With r²SCAN linear response, Monte Carlo, we obtain for CaReO3 [R-3c, No. 167] a Néel point calculated by the linear-response method of 904 K.
Calculations on VSiO3 [R-3, No. 148] with r²SCAN linear response, Monte Carlo yield a Néel point calculated by the linear-response method of 644 K.
Calculations on BaMnZnAs2 [I-4m2] with r²SCAN linear response, Monte Carlo yield a Néel point calculated by the linear-response method of 264 K.
Calculations on Ba2Cu2CoO2S2 [I4/mmm, No. 139] with r²SCAN linear response, Monte Carlo yield a Néel point calculated by the linear-response method of 142 K.
Calculations on Rb2CoPdF6 [P4/mmm] with r²SCAN linear response, Monte Carlo yield a Néel point calculated by the linear-response method of 447 K.
Calculations on Na2CoN [P4/mmm, No. 123] with r²SCAN linear response, Monte Carlo yield a Néel point calculated by the linear-response method of 542 K.
Calculations on BaFe2OSe2 [Pmmn, No. 59] (transition: Néel) with r²SCAN linear response, Monte Carlo yield a Néel point calculated by the linear-response method of 300 K.
With r²SCAN linear response, Monte Carlo, we obtain for SrSmFeO4 [I4mm, No. 107] a Néel point calculated by the linear-response method of 401 K.
With r²SCAN linear response, Monte Carlo, we obtain for α-MoCl3 [C2/m] a Néel point calculated by the linear-response method of 119 K.
With r²SCAN linear response, Monte Carlo, we obtain for Tl2CoPdCl6 [P4/mmm, No. 123] a Néel point calculated by the linear-response method of 558 K.
Calculations on RbFeZnAs2 [I-4m2, No. 119] with r²SCAN linear response, Monte Carlo yield a Néel point calculated by the linear-response method of 594 K.
Calculations on α-Fe2O3 with r²SCAN linear response, Monte Carlo yield a Néel point calculated by the linear-response method of 1046 K. Measurements on it find a Néel temperature of 675 °C (hematite (α)).
Calculations on NiThO3 [Pm-3m, No. 221] with r²SCAN linear response, Monte Carlo yield a Néel point calculated by the linear-response method of 781 K.
With r²SCAN linear response, Monte Carlo, we obtain for Cs3Co2Fe3O10 [C2, No. 5] a Néel point calculated by the linear-response method of 1442 K.
With r²SCAN linear response, Monte Carlo, we obtain for KCoO2 [I-42d] a Néel point calculated by the linear-response method of 535 K.
Calculations on KFeS2 [P21/c, No. 14] (transition: Néel) with r²SCAN linear response, Monte Carlo yield a Néel point calculated by the linear-response method of 696 K. Experimentally, KFeS2 (C2/c) has a Néel temperature of 250 K (single crystal, neutron diffraction).
Calculations on K2Ca2CuO2(CO3)2 [Ccce, No. 68] with r²SCAN linear response, Monte Carlo yield a Néel point calculated by the linear-response method of 212 K.
With r²SCAN linear response, Monte Carlo, we obtain for CsTcO(OH)F2 [Pnma, No. 62] (transition: Néel) a Néel point calculated by the linear-response method of 272 K.
With the spins' linear response (PBE+U, then classical Monte Carlo), we obtain for KSr2GdTe4 [I4/mmm] (transition: Néel) a Néel point calculated by the linear-response method of 6 K.
Calculations on K3Ni2PdF9 [P4/mmm] with r²SCAN linear response, Monte Carlo yield a Néel point calculated by the linear-response method of 513 K.
Calculations on chalcopyrite AgFeSe2 (transition: Néel) with PBE+U linear response, Monte Carlo yield a Néel point calculated by the linear-response method of 652 K.
Calculations on NaNiF3 [Pm-3m] with r²SCAN linear response, Monte Carlo yield a Néel point calculated by the linear-response method of 335 K. Experimentally, NaNiF3 (Pnma) has a Néel temperature of 156 K.
With r²SCAN linear response, Monte Carlo, we obtain for RbPdF3 [Pm-3m, No. 221] a Néel point calculated by the linear-response method of 789 K.
Calculations on BaSrCuHgO4 [P4mm, No. 99] (transition: Néel) with PBE+U linear response, Monte Carlo yield a Néel point calculated by the linear-response method of 192 K.
Calculations on CrO [P42/mmc, No. 131] (transition: Néel) with r²SCAN linear response, Monte Carlo yield a Néel point calculated by the linear-response method of 366 K.
With r²SCAN linear response, Monte Carlo, we obtain for cubic perovskite SrTcO3 a Néel point calculated by the linear-response method of 913 K. In experiments on it, the Néel temperature is 1023 K.
Calculations on Rb2BeCo2Se4 [P42/nnm, No. 134] (transition: Néel) with r²SCAN linear response, Monte Carlo yield a Néel point calculated by the linear-response method of 219 K.
Calculations on MnGeN2 [I-42d, No. 122] (transition: Néel) with PBE+U linear response, Monte Carlo yield a Néel point calculated by the linear-response method of 422 K. Experiment gives MnGeN2 (Pna21) a Néel temperature of 175 °C, or 448 K (approximate).
Calculations on CaVHO2 [P4/mmm] with r²SCAN linear response, Monte Carlo yield a Néel point calculated by the linear-response method of 536 K.
With r²SCAN linear response, Monte Carlo, we obtain for Tl2MnFe2S5 [Imm2, No. 44] a Néel point calculated by the linear-response method of 568 K.
Calculations on KLaCuO2(CO3) [P4bm, No. 100] with r²SCAN linear response, Monte Carlo yield a Néel point calculated by the linear-response method of 145 K.
Calculations on BaFe2Se4 [I4/m] with r²SCAN linear response, Monte Carlo yield a Néel point calculated by the linear-response method of 403 K.